At the DFT-PBEsol level, Cu2HfP2 (space group P-3m1) (-1.5% biaxial strain in the (0001) plane, other dimensions held) (remark: without LO-TO splitting) shows a highest zone-center phonon frequency of 371 cm⁻¹.
At the CHGNet 0.3.0 (machine-learned potential) level, lonsdaleite (C) (space group P63/mmc) shows a volume of 5.7 Å³ per atom. As measured, it has a volume of 5.56 Å³/atom (diffraction).
According to r2SCAN+SOC, Cu<sub>13</sub>Pd<sub>2</sub> (space group P-1, No. 2) (remark: doubtful: it includes the strain energy of another functional's geometry) has a formation energy of -0.04 eV per atom.
At the SCAN+rVV10 level, SiGe<sub>4</sub>C<sub>3</sub> (space group I-42m, No. 121) (+4.5% biaxial strain in the (100) plane) shows a volume of 14.8 Å³ per atom.
According to DFT-r2SCAN, InCo<sub>6</sub>O<sub>8</sub> (space group Fm-3m, No. 225) has a net magnetic moment of 0.47 μB per atom.
According to TASK, C6H14P4O4Te2 (space group P-1) (remark: doubtful) has a hole mass (harmonic mean over directions) of 2.752 m_e.
At the DFT-r2SCAN level, Cr<sub>2</sub>Mo<sub>2</sub>C<sub>3</sub> (space group C2/m, No. 12) (-1.5% uniaxial strain along [010]) shows a longest distance from C to its first shell of neighbours of 2.177 Å and a mean transverse strain of 0.355 %.
According to LC-ωPBE, C<sub>6</sub>H<sub>8</sub>Al<sub>2</sub>O<sub>4</sub> (space group P-1, No. 2) (at 1.5 GPa) has a computed smallest direct gap of 9.764 eV.
At the DFT-r2SCAN level, Al<sub>2</sub>Ni<sub>4</sub>IrRuC (space group P4/mmm, No. 123) (+3.6% uniaxial strain along [110], other dimensions held) shows a mean distance to the nearest neighbour of 2.203 Å, a shortest distance from Ir to its first shell of neighbours of 1.993 Å and a longest distance from Ir to its first shell of neighbours of 1.993 Å.
At the DFT-PBEsol level, PtGeF4 (space group Pmn21) shows a density of 6.546 g/cm³, a mean distance to the nearest neighbour of 1.943 Å, a lattice constant a of 5.073 Å, a lattice constant b of 4.869 Å, a lattice constant c of 7.060 Å and a mean distance from the Pt site to its 6 nearest neighbours of 2.210 Å.
According to DFT-r2SCAN, PbS (space group I4/mmm, No. 139) has a reflectance at 589 nm of 42.25 %, a refractive index at 589 nm of 4.536, a refractive index at 193 nm of 0.848 and an extinction coefficient at 193 nm of 1.725. In the lab, PbS (Fm-3m) shows a refractive index of 3.88 (at 413.3 nm).
According to SCAN+rVV10, Ga<sub>2</sub>Sc<sub>3</sub>N<sub>5</sub> (space group I-4m2, No. 119) has a mean electron effective mass of 0.83 electron masses.
According to DFT (LDA), AgInGa5 (space group P4/mmm) has a density of states within about 0.2 eV of the Fermi level of 0.391 states/eV per atom.
According to DFT-PBEsol, TiIr2Ni (space group I-4m2) (on the lattice of TiCo2Ni) has a net magnetic moment of 0.00 μB per atom.
According to DFT-PBEsol, PdPtCu2O4 (space group P2/m) (-2% uniaxial strain along [001]) has a volume of 10.9 Å³ per atom.
According to r2SCAN+D3(BJ), BiCs<sub>2</sub>SbO<sub>4</sub> (space group C2, No. 5) has a mean electron effective mass of 0.96 electron masses.
At the DFT (LDA) level, NiRhCo<sub>4</sub> (space group P-6m2, No. 187) shows a bulk modulus of 263 GPa.
According to r2SCAN+D3(BJ), C<sub>22</sub>F<sub>14</sub> (space group P2<sub>1</sub>/c, No. 14) has a mean electron effective mass of 2.32 electron masses.
According to GLLB-SC, Zn<sub>2</sub>BeSe<sub>2</sub>Te (space group P3m1, No. 156) (+0.75% biaxial strain in the (10-10) plane) has a hole mass (harmonic mean over directions) of 0.329 m_e.
According to HSE06+D3(BJ), P<sub>2</sub>Se<sub>3</sub> (space group P-3m1, No. 164) (on the lattice of As2Se3) has a computed smallest direct gap of 0.782 eV.
At the DFT (LDA) level, CoSi<sub>2</sub> (space group P6/mmm, No. 191) (remark: doubtful: it includes the strain energy of another functional's geometry) shows an energy relative to the I4/mcm structure of 741.9 meV/atom.
According to WC, ZrSiS (space group P4/nmm, No. 129) has a lowest optical phonon at the zone centre (negative if imaginary) of 130.3 cm⁻¹.
According to LDA (VWN), Ni<sub>2</sub>Pt<sub>5</sub>Co<sub>2</sub>Pd (space group P2/m, No. 10) has a net magnetic moment of 0.66 μB per atom.
At the r2SCAN+rVV10+SOC level, C<sub>10</sub>H<sub>10</sub>F<sub>6</sub>ClN<sub>2</sub>P (space group C2/m, No. 12) shows a formation energy of -0.72 eV per atom.
At the DFT-r2SCAN level, anti-CdI2-type Ta<sub>2</sub>C (+3% biaxial strain in the (11-20) plane, other dimensions held) shows a computed band gap of 0.00 eV. When unstrained Ta2C (P-3m1) is measured, the band gap is 0 eV (a metal, no gap).
According to TM, Y3PbC (space group Pm-3m) (+1.6% biaxial strain in the (110) plane) has a volume of 23.9 Å³ per atom.
At the DSH level, Mg<sub>2</sub>AsN<sub>3</sub> (space group Cmce, No. 64) shows a computed smallest direct gap of 3.646 eV.
At the WC+SOC level, GaP (space group R-3m, No. 166) (+4.5% shear strain between [11-20] and [1-100]) shows a computed band gap of 0.44 eV. As measured, unstrained GaP (F-43m) has a band gap of 2.2 eV (surface-barrier photoresponse).
At the DFT-PBEsol level, AuCrS2 (space group P2/c) (remark: not the ground state) shows a mean distance from the Cr site to its 6 nearest neighbours of 2.369 Å.
At the DFT-PBEsol level, GaCdSbSe (space group R3m, No. 160) (remark: doubtful: the gap is so narrow that the bands may be inverted) shows a mean electron effective mass of 0.02 electron masses.
At the PET-MAD-S 1.6 (machine-learned potential) level, AlBNSb (space group P3m1, No. 156) shows a lowest optical phonon at the zone centre (negative if imaginary) of -79.72 cm⁻¹.
According to TM, ZnFeMnMo (space group F-43m, No. 216) (on the lattice of MoMnFeAl) has a density of states within about 0.2 eV of the Fermi level of 0.891 states/eV per atom, a mean Fermi velocity of 1.715 10⁵ m/s, a spin polarisation near the Fermi level of -86.62 % and a largest spin moment on one atom of 0.979 μB.